Simulation summary

DFT-PBEsol predicts that Ta5C6 [P6_3/mcm] has a lattice constant a of 5.443 Å, a lattice constant c of 10.02 Å, a density of 12.62 g/cm³ and a mean distance to the nearest neighbour of 2.190 Å.
DFT-PBEsol predicts that Mg3Cd2O5 [I4/mmm] (+2.4% biaxial strain in the (100) plane) (remark: doubtful) has a hole mass (harmonic mean over directions) of 0.660 m_e.
DFT-r2SCAN gives Mg5Ge3H [I4/mcm] (remark: doubtful: it includes the strain energy of another functional's geometry) a formation energy of -0.22 eV per atom.
Measurements on InN (P63mc) find a volume of 15.39 Å³/atom (diffraction). SCAN predicts that rocksalt indium(III) nitride has a volume of 12.5 Å³ per atom.
In experiments on unstrained NiMnO3 (R-3), the saturation moment per atom is 0.152 μB (0 K). PW91 gives ilmenite-type NiMnO3 (+4.5% [1-100] uniaxial strain) (remark: not the ground state) a net magnetic moment of 1.00 μB per atom.
SevenNet-l3i5 (machine-learned potential) predicts that ScAlO3 (scandium aluminate) [Cm] (remark: without LO-TO splitting) has a highest zone-center phonon frequency of 774 cm⁻¹.
r²SCAN+rVV10 gives Cd3SSeTe [Cm] (ordering with Cm symmetry, 57% of pairs unlike) (remark: doubtful: it includes the strain energy of another functional's geometry) a formation energy of -0.66 eV per atom.
DFT-PBEsol predicts that InGaZnO4 (IGZO) [R3m] (+2.4% biaxial strain parallel to (0001), zero out-of-plane strain) has an energy relative to the unstrained cell of 14.54 meV/atom and a mean in-plane stress, positive in tension of 8.191 GPa.